Compound; Symmetry; System; Method; Remark; Calculated band gap [eV]; observed
Al2SiO4(OH)2; Pna21; -; HSE; -; 7.62; -
AgPS; Pnma; -; G0W0 with spin-orbit coupling; -; 1.00; -
FeSi4P4; P1; -; DD-r2SCANH; -; 1.75; band gap 1.18 eV (powder, diffuse reflectance)
B1 Cu1 S1 Se1; Cc; -; TASK; -; 2.03; -
Br8 Mg3 Na2; R-3m; -; DD-r2SCANH with spin-orbit coupling; -; 6.76; -
Cl1 F2 In1; P42/mnm; -; HSE; -; 4.34; -
Ge1 S1 Te1; P21/c; -; DD-r2SCANH with spin-orbit coupling; -; 1.99; -
Mg15 Ni1 S16; Im-3m; -; r2SCANh; -; 2.96; -
Lu2MgS4; Pnma; -; HSE; -; 2.84; -
Er1 Ge6 Rh4; I-42m; -; r²SCAN; 4f levels left out; 0.00; -
NdZnSbO; P4/nmm; start: r²SCAN; GW (G0W0 from r2SCAN); 4f levels left out; 0.91; -
Na4 S4 Zr1; P42/nmc; -; HSE; -; 3.78; -
Na1 Nb1 O3; R3c; -; DD-r2SCANH with spin-orbit coupling; -; 4.99; Na1 Nb1 O3 (Pbcm): band gap 3.26 eV
Ir1 O33 Pb27 Ti2; P1; -; HSE; -; 1.34; -
perovskite NdVO3; -; -; HSE; 4f levels left out; 2.81; -
AgCu2PS4; Pmn21; -; HSE; -; 2.44; -